DFT results

Crystal	Space group	measured	Functional	Volume [Å³ per atom]
Tl₂Ta₃S₆	R32, No. 155	-	r2SCAN+rVV10	21.4
CaB2O4	Pbcn	volume 10.98 Å³/atom (diffraction)	HSE06	11.2
SrCa(TeO₃)₂	P2₁/c, No. 14	-	r2SCAN	16.2
ThTe₂S	P2₁/m, No. 11	-	r2SCAN+rVV10	31.3
Mg₂TaN₃	C2/c, No. 15	-	r2SCAN	10.3
LaAuGeH	P3̄m1, No. 164	-	r2SCAN	18.3
TlIBr	I4/mmm, No. 139	-	r2SCAN+rVV10	34.7
LiPdSb	F4̄3m, No. 216	-	r2SCAN	19.4
Li₂PdCu	P6̄m2, No. 187	-	r2SCAN	13.3
Ni3Sn-type La3Al	P63/mmc	-	r2SCAN	30.9
KHS	P2₁/m, No. 11	-	r2SCAN+rVV10	22.4
NiAs-type TiAs	P6₃/mmc, No. 194	-	r2SCAN	17.6